compound, space group, system, functional, remark, result, experimental value
LiNiI3O9, P-1, -, PBE+U, -, formation energy -1.09 eV per atom, -
Nb2CO, P-6m2, +4.5% shear strain between [11-20] and [1-100], WC, -, density of states within about 0.2 eV of the Fermi level 0.109 states/eV per atom, -
ordered Sc0.25In0.5Ga0.25N, Cm, -1% biaxial strain in the (001) plane, SevenNet-0 (machine-learned potential), -, "energy relative to the unstrained cell 1.836 meV/atom; mean in-plane stress, positive in tension -2.042 GPa", -
NaCl-type lanthanum monosulphide, -, -, vdW-DF-cx, -, computed band gap 0.00 eV, "band gap 0 eV (a metal, no gap)"
2H-carborundum, P63mc, -, PET-OMAD-S (machine-learned potential), -, volume 10.4 Å³ per atom, volume 10.34 Å³/atom (diffraction)
zirconium(III) nitride, P63/mmc, -1.5% uniaxial strain along [11-20], GGA-PBEsol, doubtful, mean Fermi velocity 4.825 10⁵ m/s, -
ordered Sn0.4Ge0.6Te, Cm, +0.8% biaxial strain in the (001) plane, PET-MAD-S 1.6 (machine-learned potential), -, volume 30.3 Å³ per atom, -
TiTa2Nb2N5, I4/mmm, -, PET-OMAD-S (machine-learned potential), -, volume 10.3 Å³ per atom, -
CaCd2As2, P-3m1, -1.5% biaxial strain in the (0001) plane, WC, -, "energy relative to the unstrained cell 4.358 meV/atom; mean in-plane stress, positive in tension -1.994 GPa", -
TiVS4, P-3m1, on the lattice of TiSnS4, PBE+D3(BJ), -, mean distance to the nearest neighbour 2.441 Å; mean distance from the V site to its 6 nearest neighbours 2.427 Å, -
KNaVNbO6, Pmmm, -, GGA-PBE, doubtful, hole mass (harmonic mean over directions) 1.608 m_e, -
ordered BaZr0.5Ti0.5O3, Fm-3m, -3.6% uniaxial strain along [001], GGA-PBEsol, -, density 6.359 g/cm³; mean distance to the nearest neighbour 2.143 Å; shortest distance from Ti to its first shell of neighbours 1.899 Å; longest distance from Ti to its first shell of neighbours 2.004 Å; mean transverse strain 0.917 %, -
WGePbO6, P2, at 2 GPa, GGA-PBEsol, -, hole mass (harmonic mean over directions) 2.250 m_e, -
niobium monophosphide, I41md, +1.5% uniaxial strain along [001], GGA-PBE, -, volume 16.1 Å³ per atom, -
PbBi, P4/mmm, -3% biaxial strain in the (110) plane, SCAN, -, computed band gap 0.00 eV, -
high quartz (silicon(IV) oxide), -, +1% biaxial strain in the (11-20) plane, LDA, doubtful, hole mass (harmonic mean over directions) 3.014 m_e, -
Dy3Co6In5, Immm, -, GGA-PBE, -, formation energy -0.19 eV per atom, -
ice VIII (dihydrogen monoxide), -, -, PBE+D3(BJ), -, electron effective mass 0.45 electron masses, -
TaN, P63/mmc, -, GGA-PBE, -, density 15.08 g/cm³; mean distance to the nearest neighbour 2.217 Å; lattice constant a 2.968 Å; lattice constant c 5.631 Å; mean distance from the Ta site to its 6 nearest neighbours 2.217 Å, "a = 3.048, c = 4.918 Å (diffraction); TaN (hexagonal): density 13.7 g/cm³ (298 K)"
CoNi7Si4, P-3m1, at 5 GPa, GGA-PBE, -, change in volume -2.303 %, -
V2MoS6, P42/mnm, at 15 GPa, PET-OMAD-S (machine-learned potential), -, volume 15.2 Å³ per atom, -
Al2PSb, R3m, -, r²SCAN, -, hole mass (harmonic mean over directions) 0.243 m_e, -
LaLuAl2O6, I-42m, -, GGA-PBE, -, hole mass (harmonic mean over directions) 1.043 m_e, -
ordered In0.5Ga0.5Sb, P3m1, -, GGA-PBEsol, -, lattice constant a 4.444 Å; lattice constant c 7.337 Å; density 5.665 g/cm³; mean distance to the nearest neighbour 2.694 Å; shortest distance from Ga to its first shell of neighbours 2.655 Å; longest distance from Ga to its first shell of neighbours 2.696 Å, -
Zr3Mo3Bi2, R32, -2% biaxial strain in the (0001) plane, GGA-PBE, -, strain normal to the (0001) plane 2.474 %, -
Ga3PAs2, Imm2, -, HSE06@PBE, -, computed smallest direct gap 1.723 eV, -
CoCl2, -, sheet, RPBE, -, ionization energy 6.12 eV, -
ZrSn3Se8, P-3m1, +1.5% biaxial strain in the (0001) plane, rVV10, -, "energy relative to the unstrained cell 3.788 meV/atom; mean in-plane stress, positive in tension 1.469 GPa", -
HfSiC2, P63mc, +1.6% biaxial strain in the (0001) plane, HSE06@PBE, -, computed smallest direct gap 1.965 eV, -
Hf2NbCN2, I4mm, -, MACE-MPA-0 (machine-learned potential), -, shear modulus (Hill average) 142.1 GPa; Young's modulus (Hill average) 365.3 GPa; elastic constant C11 490.4 GPa; elastic constant C12 224.1 GPa; elastic constant C13 157.1 GPa; elastic constant C33 497.8 GPa, -
Li4CuAsF3, P6/mmm, -, GGA-PBEsol, -, lattice constant a 5.163 Å; lattice constant c 4.922 Å; density 3.263 g/cm³; mean distance to the nearest neighbour 1.987 Å; shortest distance from As to its first shell of neighbours 2.461 Å; longest distance from As to its first shell of neighbours 2.461 Å, -
YPdSb, F-43m, on the lattice of YNiSb, r²SCAN, -, Poisson's ratio (Hill average) 0.321; longitudinal speed of sound in a polycrystal 5.399 km/s; transverse speed of sound in a polycrystal 2.770 km/s; elastic Debye temperature 334.0 K, -